Bi3SbS3Te3, neutral S vacancy defect (v_S) (next to 5 Bi and 1 Sb) in a sheet, 20-atom cell
functional: DFT-r2SCAN
remark: doubtful
VBM depth below vacuum: 4.9 eV

ordered Cd0.5Zn0.5GeO3 (R3), neutral Cd vacancy defect (v_Cd), 40-atom cell, from the pure elements
functional: DFT (LDA)
remark: doubtful: it includes the strain energy of another functional's geometry
energy of formation: 5.9 eV

NiTiSi4 (R-3m), (11-20) surface, 5.5 Å film
functional: DFT-PBEsol
avg. NN distance rNN: 2.328 Å
slab thickness between the outermost nuclei: 3.772 Å
shortest interatomic contact: 2.259 Å

PtPd4Sr (Cmmm)
functional: DFT-PBEsol
average bond length from Pd to its 6 closest atoms: 2.679 Å

AlYN2 (R3m), (11-20) surface, 3.4 Å film
functional: DFT-PBE
VBM depth below vacuum: 3.3 eV

ordered Hg0.5Zn0.5Te (P-4m2), neutral Zn vacancy defect (v_Zn), 32-atom cell, from the pure elements
functional: PBE+D3
remark: doubtful: it includes the strain energy of another functional's geometry
energy of formation: 1.3 eV

InS (P63/mmc), two-dimensional structure, 2 layers
functional: PBE0@PBE
computed band gap Eg: 2.8 eV
observed: bulk InS (orthorhombic, Pnnm): band gap 2.11 eV (single crystal, 10 K, optical absorption)

ordered Sn0.1Si0.4Ge0.5 (Cm), neutral Sn antisite on the Si site (Sn_Si) (site 4 of 4), 30-atom cell, from the pure elements
functional: DFT (LDA)
energy of formation: 0.2 eV

ordered HfSnTe1.5S0.5Se2 (P1)
functional: PET-OMat-S (machine-learned potential)
G_Hill: 5.55 GPa
modulus of elasticity (Hill average): 14.04 GPa
highest Γ-point phonon frequency of the simulation cell: 338.3 cm-1
ΔE_mix vs. C2 HfSnS2Se2 and C2 HfSnTe2Se2: 2.778 meV/atom
Voigt-Reuss-Hill Poisson ratio ν_VRH: 0.265
aggregate compressional wave velocity VP: 1.867 km/s

chalcostibite CuSbS2, (100) surface, 12.0 Å film
functional: DFT-PBEsol
VBM depth below vacuum: 5.1 eV
observed: CuSbS2 (Pnma): ionisation energy 4.98 eV (thermally treated, after in vacuo surface cleaning, residual Na and oxide, XPS)

HfBe5 (P6/mmm)
functional: PET-OMAD-S (machine-learned potential)
atomic volume: 10 Å³/atom

Li2TaNbO6 (R3), neutral Li interstitial, 40-atom cell
functional: DFT-PBE
largest displacement of a host atom: 0.447 Å

Al7Mg (R-3m), Au at the Mg position (Au_Mg), 1 in 4
functional: DFT-PBEsol
density of electronic states g(E) within roughly 0.4 eV on either side of the Fermi level: 0.396 states/eV per atom

ordered NaTa0.5Nb0.5O3 (R-3), (11-20) surface, 5.5 Å film
functional: WC
E_vac − E_CBM: 2.4 eV

ordered AlP0.5As0.5 (P3m1), neutral As antisite on the P site (As_P), under +1.2% of biaxial strain in the (0001) plane, 36-atom cell, from the pure elements
functional: PW91
remark: doubtful: it includes the strain energy of another functional's geometry
energy of formation: 0.2 eV

CdSnTe2 (R-3m), (11-20) surface, 8.6 Å film
functional: SevenNet-0 (machine-learned potential)
surface energy γ: 0.1 J m-2

ordered In0.2Al0.8P (R3m)
functional: HSE03
computed Eg^dir: 2.633 eV

Pt4Pd2Ge3 (Amm2)
functional: DFT-PBE
density of electronic states g(E) within roughly 0.2 eV on either side of the Fermi level: 0.212 states/eV per atom

NbKO3 (Pm), Hf at the Nb position (Hf_Nb), under +2.25% of biaxial strain in the (001) plane, 1 in 6
functional: DFT-PBE
remark: doubtful: the moment doesn't fit the electron count, so bands are partly filled on this k-mesh
computed widest band gap in the vicinity of the Fermi level: 1.979 eV
computed energy gap between occupied and unoccupied states: 0.000 eV

LiZrSiAs (P4/nmm), (100) surface, 7.3 Å film
functional: DFT (LDA)
density of electronic states g(E) within roughly 0.2 eV on either side of the Fermi level: 0.484 states/eV per atom

ScTaS6 (Pm), neutral S vacancy (site 6 of 6), 32-atom cell
functional: rev-vdW-DF2
remark: doubtful: the moment doesn't fit the electron count, so bands are partly filled on this k-mesh
computed energy gap between occupied and unoccupied states: 0.000 eV

Ge3Si12P (P1), far pair
functional: DFT-r2SCAN
remark: doubtful
pair binding energy (negative = bound): -0.020 eV

fcc Co, (001) surface, 8.7 Å film
functional: DFT-PBEsol
surface energy γ: 3.0 J m-2
observed: Co (Fm-3m): mean surface energy 2.282 J/m² (high temperature, near melting point)

Ti2PbSrO6 (Fm-3m)
functional: DFT-HSE06
computed band gap Eg: 3.2 eV
observed: Pb0.5Sr0.5TiO3 (alloy): optical gap 3.55 eV (film)

MoSSe (P-6m2), neutral S antisite on the Mo site (S_Mo) (next to 6 Se), 24-atom cell
functional: PBE0
remark: doubtful
total spin magnetic moment of the cell: 0.500 μ_B
maximum spin magnetic moment on a single atom: 0.442 μ_B

SnSSe, two-dimensional structure
functional: DFT-PBE
remark: doubtful
E_vac − E_CBM: 5.4 eV

InCuAgPt (Pmmm)
functional: revPBE
density of electronic states g(E) within roughly 0.4 eV on either side of the Fermi level: 0.365 states/eV per atom

NiCoMn2P2 (Pmn21), (100) surface, 6.8 Å film
functional: DFT-PBEsol
work function Φ: 4.7 eV

GaInSb2 (P3m1), (11-20) surface, 6.6 Å film
functional: DFT-PBE
VBM depth below vacuum: 4.9 eV

NbZrCN (R3m)
functional: LAK
density of electronic states g(E) within roughly 0.4 eV on either side of the Fermi level: 0.305 states/eV per atom

ordered Mg0.5Cd0.5Te0.5Se0.5 (I212121)
functional: DFT-PBEsol
theoretical density: 4.700 g/cm³
avg. NN distance rNN: 2.654 Å
unit cell dimension a: 6.234 Å
b-axis length: 6.241 Å
unit-cell edge length c: 12.47 Å
average bond length from Te to its 4 closest atoms: 2.774 Å

HfWO4 (Pmn21), (100) surface, 7.6 Å film
functional: DFT-PBE
surface energy γ: 1.3 J m-2